Computed values

At the LDA level, the (11-20) surface of CoNiSi2As2 (space group R3m) (8.2 Å film) (remark: doubtful: it includes the strain energy of another functional's geometry) shows a surface energy of 1.0 J/m².
At the r2SCAN level, chlorine at the selenium position (Cl_Se) in a sheet of HfNbSeSTe2 (1 in 6) shows a work function of 4.9 eV.
According to PBEsol, the (100) surface of MnP-type nickel monosilicide (space group Pnma) (10.3 Å film) has a surface energy of 2.4 J/m².
According to PBEsol, Ag4Al (space group R-3m) has a density of states within about 0.2 eV of the Fermi level of 0.284 states/eV per atom.
According to rev-vdW-DF2, iron at the platinum position (Fe_Pt) (next to 3 S, 1 Se and 2 Te) in Pt3TeS3Se2 (space group Cm) (1 in 9) has a substitution energy of 0.3 eV.
At the PBE level, Pb2SnSe3 (space group P-3m1) shows a calculated gap between filled and empty levels of 0.056 eV.
At the HSE06@PBE level, the (11-20) surface of B3AlN4 (space group P3m1) (6.7 Å film) shows a calculated smallest direct gap of 3.519 eV.
At the WC level, the (010) surface of AuCuSn2 (space group Pnnm) (10.8 Å film) shows a density of states within about 0.2 eV of the Fermi level of 0.421 states/eV per atom.
At the PET-OMAD-S (machine-learned potential) level, Ga2Al3As3Sb2 (space group Cm) shows a shear modulus (Hill average) of 31.74 GPa and a Young's modulus (Hill average) of 80.42 GPa.
According to HSE06@PBE, the (010) surface of β-NaFeO2-type magnesium silicon nitride (16.2 Å film) has an ionization potential of 6.4 eV.
At the r2SCAN level, the (101) surface of AuTl2 (space group I4/mcm) (8.9 Å film) shows a density of states within about 0.2 eV of the Fermi level of 0.391 states/eV per atom.
At the PBEsol level, a two-dimensional structure of BiSbTe3 shows an ionization potential of 5.3 eV.
According to LDA, the (11-20) surface of TiClF (space group P63/mmc) (4.0 Å film) has a work function of 4.4 eV.
At the PET-OMat-S+D3(BJ) (machine-learned potential) level, ordered Cd1.5Hg1.5Zn2BeS6 (space group Cm) shows a volume of 21 Å³ per atom.
According to PBE+D3(BJ), a two-dimensional structure of GaTe (gallium telluride) (space group R3m) (2 layers) (remark: doubtful) has an electron affinity of 4.0 eV.
At the PBE level, the neutral boron vacancy (V_B) (site 1 of 4) in WCrB8 (space group C2/m) (30-atom cell, from the pure elements) shows a formation energy of 2.8 eV.
According to r2SCAN, In3Ga2P2As3 (space group R3m) has a volume of 25 Å³ per atom.
At the LDA level, the (10-10) surface of NiAs-type nickel bismuthide (10.9 Å film) shows a work function of 4.3 eV.
As measured, MnS (Fm-3m) has an ordered moment of 4.54 μB (for Mn, at 4.2 K, by neutron diffraction). According to HSEsol, MnS (manganese sulfide) (space group Fm-3m) (remark: not the ground state) has a largest spin moment on one atom of 4.477 μB.
According to LDA, Sb substituting for Sn (next to 5 S and 1 Se) in a sheet of Sn2S3Se (1 in 12) has a work function of 5.7 eV.
According to PBEsol, Zr substituting for Hf (site 1 of 2) in Hf2TiIrSi4 (space group Pm) (25% Zr) has a density of states within about 0.4 eV of the Fermi level of 0.472 states/eV per atom.
At the PBE+D3(BJ) level, neutral fluorine in an interstitial position (F_i) in beta-hafnium nitride chloride (24-atom cell, from the pure elements) shows a formation energy of 0.1 eV.
According to LDA, a neutral Mo vacancy (site 2 of 2) in TiMo3S8 (space group P-6m2) (36-atom cell) has a density of states within about 0.4 eV of the Fermi level of 0.382 states/eV per atom.
According to PBEsol, the (11-20) surface of ordered In0.6Ga0.4As (space group Cm) (6.3 Å film) has a calculated smallest direct gap of 0.639 eV.
Experimentally, IrSi (Pnma) has a volume of 13.99 Å³/atom (diffraction). At the r2SCAN level, IrSi (iridium monosilicide) (space group P2_13) shows a volume of 13 Å³ per atom.
According to r2SCAN, a neutral O vacancy (site 2 of 4) in LuScSi2O7 (space group C2) (33-atom cell) has a calculated widest gap near the Fermi level of 3.233 eV and a calculated gap between filled and empty levels of 3.233 eV.
At the PBE+D3(BJ) level, a sheet of Sn4S7Se (space group Cm) (2 layers) shows a mean distance to the nearest neighbour of 2.591 Å, a height between the outermost atoms of 9.020 Å and a mean spacing of the layers of 5.877 Å.
At the PBE level, the (010) surface of monoclinic copper germanium sulfide (space group Cc) (11.3 Å film) shows an electron affinity of 4.7 eV.
At the RPBE level, the (11-20) surface of ordered Mg0.4Hg0.2Zn0.4Te (space group R3m) (4.5 Å film) shows an ionization potential of 5.5 eV.
At the PET-OMat-S (machine-learned potential) level, the neutral oxygen vacancy (V_O) in HfO2 (hafnium oxide) (space group P4_2/nmc) (24-atom cell, Hf-rich) shows a formation energy of 0.9 eV.
At the LDA level, a two-dimensional structure of NbWS4 shows a work function of 6.1 eV.
At the WC level, the (010) surface of TiNiGe (space group Pnma) (7.4 Å film) shows a calculated band gap of 0.0 eV.